Computed values

With hybrid DFT (HSE06), we obtain for Ti₂Mo (No. 123) a calculated band gap of 0.00 eV.
Calculations on BaTeF₆ (No. 12) (on the lattice of SrTeF6) with PBEsol+D3(BJ) (remark: doubtful: a control may not isolate what it is meant to, or may not be quite as described) yield a calculated band gap of 4.26 eV.
With HSEsol, we obtain for TiW₂MoS₂Se₆ (No. 25) a calculated band gap of 0.00 eV.
With WC, we obtain for W₂InGaO₈ (No. 44) (at 4.5 GPa) a calculated band gap of 0.00 eV.
With hybrid DFT (HSE06), we obtain for NiAuSn (I4/mmm) (+0.75% uniaxial strain along [100]) a calculated band gap of 0.00 eV.
With DFT (r2SCAN), we obtain for wurtzite GaN (P63mc) (+6.75% shear strain between [1-100] and [11-20]) a calculated band gap of 2.11 eV. Measurements on unstrained GaN (P63mc) find a band gap of 3.34 eV.
With DFT (PBEsol), we obtain for BeZnS2 (R3m) (-0.8% biaxial strain in the (0001) plane) a calculated band gap of 2.58 eV.
With DFT-LDA, we obtain for ZrGeO4 (I41/a) a calculated band gap of 3.79 eV.
With hybrid DFT (HSE06), we obtain for Zr₃MoSi₂ (No. 42) a calculated band gap of 0.00 eV.
Calculations on Sr₃Hf₃Sb₂P₄ (No. 2) with hybrid DFT (HSE06) yield a calculated band gap of 0.00 eV.
With hybrid DFT (HSE06), we obtain for PtGaAl₂ (No. 63) a calculated band gap of 0.00 eV.
With HSEsol, we obtain for Sr2AgAl (Fm-3m) a calculated band gap of 0.00 eV.
Calculations on ZnHg₂TeSSe (No. 4) with HSE12 yield a calculated band gap of 1.15 eV.
Calculations on Sr2Ca4TeS5 (C2) with hybrid DFT (HSE06) yield a calculated band gap of 2.99 eV.
Calculations on Hf₂ZrAg (No. 123) (on the lattice of Hf2NbAg) with hybrid DFT (HSE06) yield a calculated band gap of 0.00 eV.
With hybrid DFT (HSE06), we obtain for NbMo₂Se₂Te₄ (No. 156) a calculated band gap of 0.00 eV.
Calculations on TlSrSCl (R3m) (on the lattice of KSrSCl) with DFT (PBEsol) yield a calculated band gap of 2.29 eV.
With DFT (r2SCAN), we obtain for AgCuAl₂ (No. 139) a calculated band gap of 0.00 eV.
Calculations on Mg₃Zn₂HgS₆ (No. 156) with hybrid DFT (HSE06) yield a calculated band gap of 2.24 eV.
With HSE12s, we obtain for PdAuZn (I4mm) (+0.75% biaxial strain in the (001) plane) a calculated band gap of 0.00 eV.
With hybrid DFT (HSE06), we obtain for KHS (No. 11) (+2.4% biaxial strain in the (001) plane, other dimensions held) a calculated band gap of 4.25 eV.
With vdW-DF-cx, we obtain for CaO₂ (No. 71) a calculated band gap of 1.77 eV.
Calculations on Al4TeSeS2 (R3m) (at 4 GPa) with evGW0@PBEsol yield a calculated band gap of 0.90 eV.
Calculations on MgCd₂ZnO₄ (No. 160) with hybrid DFT (HSE06) yield a calculated band gap of 1.49 eV.
Calculations on Lu₂CN₂O₂ (No. 194) with hybrid DFT (HSE06) yield a calculated band gap of 5.17 eV.
Calculations on Sc₂SnN (No. 166) with hybrid DFT (HSE06) yield a calculated band gap of 0.00 eV.
With r²SCAN+D4, we obtain for SiC₂N₄ (No. 224) (at 4 GPa) a calculated band gap of 4.90 eV.
With TM, we obtain for NbCo₃Al₂ (No. 123) a calculated band gap of 0.00 eV.
Calculations on InBN₂ (No. 115) (at 1.5 GPa) with HSEsol yield a calculated band gap of 1.97 eV.
With hybrid DFT (HSE06), we obtain for InAlAsBi (No. 115) (on the lattice of InAlAsSb) a calculated band gap of 0.21 eV.
Calculations on Ti₂MoS₅Se (No. 156) with hybrid DFT (HSE06) yield a calculated band gap of 0.00 eV.
With hybrid DFT (HSE06), we obtain for KNaZn₂P₂ (No. 99) a calculated band gap of 1.50 eV.